Simulation summary

Formula; Space group; System; experimental value; Method; Result
FeF3; #155; transition: Néel; -; r²SCAN linear response, mean field; mean-field Néel temperature by linear response 629 K
MnCo2Se3; #119; -; -; r2SCAN meta-GGA; "largest atomic moment 4.19 μB; magnetisation 0.00 T; lead of parallel spins over the best other order -178 meV per magnetic atom"
CoKO2; #122; -; -; r²SCAN+U; formation energy -1.42 eV/atom
Heusler MnCo2Sb; -; -; -; r2SCAN meta-GGA; calculated band gap 0.00 eV
Os3ThP2; #191; -; -; r2SCAN meta-GGA; volume 16.2 Å³/atom
MnRbCl3; #221; -; -; r²SCAN+U; magnetic moment 0.00 μB/atom
ZnAc2HfO6; I4/m; -; -; r2SCAN meta-GGA; magnetic moment 0.00 μB/atom
Sr2CoO3; P42/mcm; -; -; r2SCAN meta-GGA; calculated band gap 0.73 eV
FeNiN; #123; -; -; r2SCAN meta-GGA; magnetic moment 0.96 μB/atom
Sc2CBr; #166; substrate: Mg(0001); -; r2SCAN meta-GGA; "strain at the best simple match to Mg(0001) 9.0 %; strain at the best match to Mg(0001) that keeps its symmetry 5.0 %; strain at the best simple match to Mg(0001) that keeps its symmetry 9.0 %; smallest cell that fits Mg(0001) within 2% 113 Å²"
Mn3SiH; #99; -; -; r2SCAN meta-GGA; "density 6.36 g/cm³; energy above competing phases 8 meV/atom; cohesive energy 3.55 eV/atom; states at Fermi level 0.40 per eV per atom"
AlNi4Sc; #187; -; -; r2SCAN meta-GGA; "density 6.47 g/cm³; energy above competing phases 112 meV/atom; cohesive energy 4.76 eV/atom; states at Fermi level 0.71 per eV per atom"
ZnSr2O3; #132; -; -; r2SCAN meta-GGA; volume 17.0 Å³/atom
LiF; #194; -; LiF (Fm-3m): volume = 8.17 Å³/atom (diffraction); r2SCAN meta-GGA; volume 8.0 Å³/atom
ThMnGeO; P4/nmm; -; -; r²SCAN+rVV10; magnetic moment 0.00 μB/atom
ordered Sr0.5Ca0.5O2H2; #88; -; -; HSE06 hybrid DFT; calculated least direct gap 6.18 eV
CrCuO2; #166; -; volume = 10.91 Å³/atom (diffraction); PBE+U; volume 11.4 Å³/atom
Mn4AsCl5; #141; -; -; r²SCAN+U; "density 3.53 g/cm³; energy above competing phases -9 meV/atom"
SrBaB2O5; #140; -; -; r2SCAN meta-GGA; formation energy -2.94 eV/atom
SrRbAs; #129; -; -; r2SCAN meta-GGA; volume 39.7 Å³/atom
Mn2Co3Ni2Ga; P4mm; -; -; r2SCAN meta-GGA; "density 8.33 g/cm³; energy above competing phases 61 meV/atom; cohesive energy 4.29 eV/atom; states at Fermi level 0.47 per eV per atom"
ZnYPO; #166; -; -; r2SCAN meta-GGA; "density 5.03 g/cm³; energy above competing phases 25 meV/atom; cohesive energy 5.01 eV/atom"
Mn2AsP; Pmma; -; -; r2SCAN meta-GGA; magnetic moment 1.75 μB/atom
CoBaS2; #59; -; -; r2SCAN meta-GGA; "smallest cell that fits Ni(001) within 2% 230 Å²; strain at the best simple match to Ni(001) 14.8 %"
anti-Ruddlesden-Popper Ca4Sb2O; I4/mmm; -; -; r²SCAN+rVV10; formation energy -1.88 eV/atom
KMnCl3; Pm-3m; -; KMnCl3 (phase not stated): formation enthalpy = -223.4 kcal/mol (298 K, solution calorimetry); r²SCAN+U; formation energy -1.89 eV/atom
Co2NiMg2Se5; #115; -; -; r2SCAN meta-GGA; "density 4.48 g/cm³; energy above competing phases 63 meV/atom; cohesive energy 3.74 eV/atom"
Mn2LaO6; #162; -; -; r2SCAN meta-GGA; strain at the best simple match to Ni(111) that keeps its symmetry 0.1 %
ordered Hf0.5Ti0.5OsP; #189; -; -; r2SCAN meta-GGA; "density 12.83 g/cm³; energy above competing phases 22 meV/atom; cohesive energy 6.60 eV/atom; states at Fermi level 0.66 per eV per atom"
MnO; Pm-3n; -; MnO (Fm-3m): volume = 10.98 Å³/atom (diffraction); r²SCAN+U; volume 16.3 Å³/atom
InBa2O3Br; #129; -; -; HSE06 hybrid DFT; calculated band gap 3.26 eV
Co2CsSe2; #139; -; -; r2SCAN meta-GGA; density 5.81 g/cm³